First-principles data

At the DFT-r2SCAN level, NaB2CN [Pmma] shows a mean atomic volume of 10.5 Å³/atom.

According to PBE0, Nb₂SrO₆ [Pbcn, no. 60] has a PBE0 band gap of 6.14 eV. When Nb2SrO6 (P21/c) is measured, the band gap is 4.18 eV (powder, UV-vis diffuse reflectance absorption edge).

According to BEEF-vdW, LiBO2 [I-42d] has a net magnetic moment μ of 0.00 μ_B/atom.

According to DFT-r2SCAN, CaSiF6 [Cmc21] has a mean atomic volume of 11.9 Å³/atom.

According to DFT-PBE, Ba2Sn [Pnma] has a heat of formation of -0.62 eV/atom.

At the r2SCANh level, SrCdAsH [R-3m] shows a heat of formation of -0.73 eV/atom.

According to r2SCAN+rVV10, SiAs2 [P-421m] has a net magnetic moment μ of 0.00 μ_B/atom.

According to DFT-r2SCAN, solid hydrogen peroxide (H2O2) [P41212] has a heat of formation of -0.52 eV/atom.

At the PBE+U level, Fe₂OCl₄ [Cmc2₁, no. 36] shows a net magnetic moment μ of 0.00 μ_B/atom.

According to r2SCAN+rVV10, V₂KRbH₆ [P6̄m2, no. 187] has a largest atomic magnetic moment of 1.66 μB, a net magnetization of 0.00 T and an energy change from FM to the most stable non-FM ordering of -339.3 meV per magnetic atom.

According to r2SCANh, LiBaNbSe4 [I222] has a calculated minimum vertical gap between the valence and conduction bands of 2.26 eV and a mass density of 4.32 g/cm³.

At the DFT-r2SCAN level, Y₃C₆S₂ [P3̄m1, no. 164] shows a shear elastic modulus of 84 GPa and an elastic modulus of 208 GPa.